Simulation summary

HSE06+D3 predicts that alpha-NbO2 (I41/a) has a characteristic Debye temperature Θ of 603 K. As measured, it has a Debye temperature of 591 K (single crystal, 295 K, from elastic constants, ultrasonic pulse transit times).